Task: estimate the QSGW with the vertex result for Ta<sub>4</sub>CaO<sub>11</sub> (space group P6<sub>3</sub>22, #182) (r²SCAN-relaxed geometry).
Answer: theoretical band gap E<sub>g</sub> 6.42 eV
Experiment gives Ta4CaO11 (P6322) a band gap of 4.4 eV (powder).